Computed values

## Fe3V in Pm-3m, #221
PBEsol results
remark: doubtful
atomic volume: 10.7 Å³ per atom

## Sn2P3O10 in Cm, #8
vdW-DF-C09 results
remark: doubtful: the average over energy may be far from the value at the Fermi level itself, and can even change the other way
density of states N(E) averaged over approximately EF ± 0.4 eV: 0.230 states/eV per atom

## ordered Ge0.125Si0.875 in Cm, #8, biaxially strained by -1.6% in the (010) plane
GFN1-xTB (tight binding) results
remark: doubtful: the gap is so narrow that the bands may be inverted
electron effective mass: 0.34 mₑ

## Ni3Ru3GeSi5 in P4mm, #99
optB86b-vdW results
density of states N(E) averaged over approximately EF ± 0.4 eV: 0.466 states/eV per atom

## Rb2LiAsF6 in Fm-3m, -1.2% uniaxial strain along [001]
M06-SX results
calculated energy band gap: 6.60 eV

## Pb3SnSeSTe2 in Pm, Pm order with 40% unlike pairs
HSE06 results
calculated energy band gap: 0.86 eV

## ZrSn2SSe5 in P3m1
LDA results
orientationally averaged effective hole mass (harmonic average): 0.794 mₑ

## C7H6N4Te in P-1
r²SCAN+D4 results
remark: without LO-TO splitting
highest optical phonon frequency at Γ: 3165 cm⁻¹

## YRh2Si2 in I4/mmm
HSE06 results
calculated energy band gap: 0.00 eV

## B4BiAsSb2 in Amm2, #38, biaxially strained by -0.8% in the (001) plane
G0W0+BSE results
median optical transition energy E_med: 4.697 eV

## Be4Mg3S3Te4 in R3m, #160
PBEsol results
atomic volume: 22.5 Å³ per atom

## CTe2 (carbon ditelluride) in Cmce, #64, at 1.5 GPa
r²SCAN+D3(BJ) results
lowest zone-center optical phonon frequency (negative if imaginary): 37.05 cm⁻¹

## MgAl2O4 (magnesium aluminate) in R3m, #160, uniaxial strain ∥ [11-20]: -3.6%, transverse dimensions constant
PBEsol results
remark: doubtful
orientationally averaged effective hole mass (harmonic average): 1.742 mₑ

## AgLiNi4Zr4 in P4/mnc, #128
SOGGA results
density of states N(E) averaged over approximately EF ± 0.4 eV: 0.808 states/eV per atom
total energy with respect to the P4/m-ordered phase: 1.579 meV/atom

## Cu2CoCl4 in I-42m
MACE-MPA-0 (machine-learned potential) results
stiffness matrix element C44: 12.90 GPa
νH: 0.310
polycrystalline longitudinal elastic wave velocity vl: 2.821 km/s
transverse elastic wave velocity in the polycrystal: 1.480 km/s
Debye temperature from elastic constants: 175.0 K

## Fe6In2SnPb3 in Imm2
PBEsol results
remark: not the ground state
atomic volume: 18.1 Å³ per atom

## KHCO3 (potassium bicarbonate) in P-1, #2
r2SCAN results
calculated energy band gap: 5.82 eV

## Cr3WNb4N4 in Amm2, #38
HSE06 results
calculated energy band gap: 0.00 eV

## GaNi3Pd4 in I4/mmm, #139
PBEsol results
remark: doubtful
MAE per atom (> 0 for easy axis): 0.003 meV/atom
MCA energy density (+ easy axis, − easy plane): 0.031 MJ/m³

## TiHfCa3O7 in I4mm, #107, at 12 GPa
PBEsol results
orientationally averaged effective hole mass (harmonic average): 1.282 mₑ

## TaAu5 in P4/mmm, -0.75% uniaxial strain along [100]
r2SCAN results
lattice constant c: 12.16 Å
ρ_calc: 18.45 g cm⁻³
nearest-neighbor distance averaged over all atoms: 2.881 Å
min. Au–1NN distance: 2.854 Å
distance from Au to its farthest first-shell neighbor: 2.949 Å
mean transverse strain ε_trans: 0.297 %

## GaCu2AuTe4 in Fmm2, #42
r2SCAN results
atomic volume: 27.3 Å³ per atom

## Fe4MoV5 in P4/mmm, #123
PET-OMat-S (machine-learned potential) results
lowest zone-center optical phonon frequency (negative if imaginary): 68.94 cm⁻¹

## Ga2MgGeN4 in Pmm2, #25
MACE-MPA-0+D3(BJ) (machine-learned potential) results
atomic volume: 11.7 Å³ per atom

## PdAg2O2 in Immm, #71, biaxially strained by +1% in the (010) plane
PBEsol results
atomic volume: 13.4 Å³ per atom
experiment: unstrained PdAg2O2 (Immm): volume = 13.56 Å³/atom (diffraction)

## Sn3HfS6Se2 in P3m1, #156, biaxially strained by +1.5% in the (10-10) plane
HSE03 results
calculated minimum direct energy gap: 1.538 eV

## AuRu2Co in P4/mmm, #123
BLYP+SOC results
calculated energy band gap: 0.00 eV

## Fe5B2Si in I4/mcm, #140, +1.6% uniaxial strain parallel to [100]
PBEsol+DMFT results
calculated energy band gap: 0.00 eV
experiment: unstrained Fe5B2Si (I4/mcm): band gap = 0 eV (metallic, no gap)

## InFe4Ti in F-43m, #216, biaxially strained by +2.4% in the (111) plane
PBEsol+DMFT results
calculated energy band gap: 0.00 eV

## antiperovskite SnSr3O
TPSSh results
calculated energy band gap: 0.00 eV

## Cr2OTeCl2 in Pmmn, #59, at 1 GPa
HSE06 results
net magnetic moment μ: 1.06 μ_B/atom

## Ni6Mn3CrNb2 in C2/m, #12
r2SCAN results
remark: doubtful
atomic volume: 12.6 Å³ per atom